Computed values

With the study of adsorption in HSE06 (starting from r²SCAN's structures), we obtain for a CuBi2As(101) slab (#123) (remark: on one of two sides that nearly tie) an adsorption energy of H by HSE06 of 0.29 eV.
With HSE06, we obtain for Li3ScCl6 (#5) a calculated band gap of 5.54 eV.
With r2SCAN, we obtain for GdPd3 (Pm-3m) (remark: the magnetic order is undecided) a magnetisation of 0.00 T, a size of the spin polarisation at Fermi level of 0.00 % and a lead of parallel spins over the best other order of -1 meV per magnetic atom. In experiments on it, the saturation moment per atom is 1.75 μB (cubic AuCu3 type, 1.8 K, isothermal magnetisation).
With r2SCAN, we obtain for a Nb3Mo(102) slab (#123) a surface energy of 2.45 J/m².
Calculations on Ho8Cr7SbO32 (I222) with r²SCAN+U (remark: 4f moments left out) yield a largest atomic moment of 0.81 μB, a magnetisation of 0.13 T and a lead of parallel spins over the best other order of 4 meV per magnetic atom.
Calculations on an In2GeS(110) slab (#122) with r2SCAN yield an adsorption energy of whole CH4 in r2SCAN of -0.11 eV.
With r2SCAN, we obtain for the (12-32) surface of Ra12CaAu7 (R-3) a surface energy of 0.39 J/m².
With r2SCAN, we obtain for Cu4Al3 (R-3) a root-mean-square Fermi velocity of 10.89 10⁵ m/s.
Calculations on the (010) surface of MnSn15O32 (Fmmm) with r2SCAN (remark: may be polar) yield a surface energy of 1.38 J/m².
Calculations on the point defect He_{i} in Pt3Si2 (#63) with r2SCAN yield a binding energy of one added He atom of -2.06 eV, a volume that one added He atom takes up of 3.4 Å³ and a change of the cell's net moment with one He atom added of 0.00 μB.
With r²SCAN+rVV10, we obtain for a TaN(10-10) slab (#189) a surface energy of 3.64 J/m².
Calculations on a Nb3VSe6(0001) slab (#182) with r2SCAN (remark: on (0001), with the saddle 0.09 eV below the gas) yield a barrier to splitting gaseous NH3 in r2SCAN of 0.00 eV.